First-principles data

1. Pb3SO6 in No. 63: rev-vdW-DF2 mean atomic volume 18 A^3/atom [measured: Pb3SO6 (P21/m): volume = 16.23 Å³/atom (diffraction)]
2. In3GaN4 in P-43m: PET-OMAD-S (machine-learned potential) mean atomic volume 14 A^3/atom
3. w-boron nitride in No. 186: PW91 (remark: without LO-TO splitting) highest optical phonon frequency at Γ 1116 cm-1 [measured: BN (hexagonal, AA' stacking, P63/mmc): highest zone-centre phonon = 1367 cm⁻¹ (infrared spectroscopy)]
4. TaPtS4 in No. 10, at 2 gigapascals: r2SCAN+D3(BJ) electronic DOS in a window of about ±0.2 eV centered on the Fermi energy 0.551 states/eV per atom
5. LaCo2C2 in No. 139: SevenNet-l3i5 (machine-learned potential) Hill-averaged shear modulus G_H 46.61 GPa, isotropic Young's modulus in the Voigt–Reuss–Hill (VRH) scheme 125.3 GPa, elastic modulus C11 278.7 GPa, elastic modulus C12 83.85 GPa, elastic modulus C13 71.95 GPa, elastic modulus C33 206.7 GPa
6. BiAsSe2Te, free-standing 2D crystal: DFT-HSE06 (remark: doubtful) ionisation energy 6.1 eV
7. FePt (iron platinum) in No. 166: DFT-PBEsol net magnetic moment μ 1.6 μB/atom [measured: FePt (L1_0, P4/mmm): saturation moment per atom = 1.7 μB (approximate value, magnetometry)]
8. Cu2PbPAs in P4mm: DFT (LDA) electronic DOS in a window of about ±0.2 eV centered on the Fermi energy 0.363 states/eV per atom
9. PbHgSeTe in R3m: DFT-PBEsol formation energy -0.2 eV per atom
10. Hf4CN2 in Cmme, at 5 GPa: DFT-PBEsol mean atomic volume 13 A^3/atom
11. BaSrHf2O6 in P4/mmm: DFT-PBEsol mean atomic volume 14 A^3/atom
12. CuBS2 in No. 122: DFT-PBEsol hole effective mass (harmonic mean over directions) 0.680 m_0
13. In4GaNSb4 in No. 8: DFT-r2SCAN mean atomic volume 29 A^3/atom
14. Mg5ZnO6 in No. 65: optB88-vdW m_e* 0.32 m_0
15. SnSiO4 in No. 4: DFT-PBE m_e* 0.59 m_0
16. Ba2ZrRuO6 in No. 123, in the unit cell of Sr2ZrRuO6: DFT-PBEsol (remark: doubtful: a missing or small moment may come from starting with too little spin, or none) net magnetic moment μ 0.0 μB/atom
17. Cd2HgS3 in P3m1, +1% biaxial strain in the (0001) plane: DFT-PBEsol mean atomic volume 25 A^3/atom
18. Li2Ag4Se3 in No. 164: DFT (LDA) calculated band gap 0.0 eV
19. Ta4OsFe2Ir in R-3m: DFT-r2SCAN formation energy -0.3 eV per atom
20. HfSiC2 in No. 156: DFT-PBE (remark: without LO-TO splitting) highest optical phonon frequency at Γ 837 cm-1
21. CdZrN2 in No. 166: MACE-MPA-0 (machine-learned potential) mean atomic volume 13 A^3/atom
22. ZrMo5N6 in C2/m, +1.6% biaxial strain in the (001) plane: DFT-r2SCAN lattice parameter a 15.22 Å, cell length b 2.950 Å, c 5.672 Å, D_calc 8.539 g/cm³, mean nearest-neighbour distance 2.174 Å, minimum first-shell coordination distance d_min of N 2.150 Å
23. CsCl-type VFe: DFT-r2SCAN (remark: doubtful) net magnetic moment μ 0.4 μB/atom [measured: saturation moment per atom = 0.49 μB (CuZn type, 0 K, ordered state)]
24. CsMgBr3 (cesium magnesium tribromide) in No. 194: DFT-PBEsol lowest q = 0 optical phonon frequency ν_opt (minus sign if imaginary) 28.95 cm-1
25. PtSSe in No. 11, in the unit cell of HfSSe: PBE+D3(BJ) calculated minimum vertical band gap 1.026 eV
26. NaBBr4 in No. 63: AM05 hole effective mass (harmonic mean over directions) 2.210 m_0
27. Na3H6TaO7 in No. 146, (0001) plane strained biaxially by +1.6%: DFT-PBEsol m_e* 0.53 m_0
28. layered perovskite LiLaNb2O7 in No. 119: DFT-PBEsol mean atomic volume 13 A^3/atom
29. AuCu3Sn4 in No. 187: PET-OMAD-S (machine-learned potential) elastic modulus C44 42.73 GPa, ν_VRH 0.327, polycrystalline longitudinal elastic wave velocity v_l 3.724 km s⁻¹, transverse sound velocity v_t of the polycrystalline aggregate 1.888 km s⁻¹, Debye temperature Θ_D from the average sound velocity 235.1 K
30. Mg4SnSiO8 in No. 156: rigid-ion Morse (force field) mean atomic volume 12 A^3/atom
31. Ag12Sn3Sb in Pmm2, -3% uniaxial strain along [100]: DFT-r2SCAN electronic DOS in a window of about ±0.4 eV centered on the Fermi energy 0.242 states/eV per atom, E_strained − E_unstrained 4.474 meV per atom, uniaxial stress (tension positive) -2.612 GPa
32. W5Ge4Si6 in No. 8: DFT-PBEsol electronic DOS in a window of about ±0.4 eV centered on the Fermi energy 0.179 states/eV per atom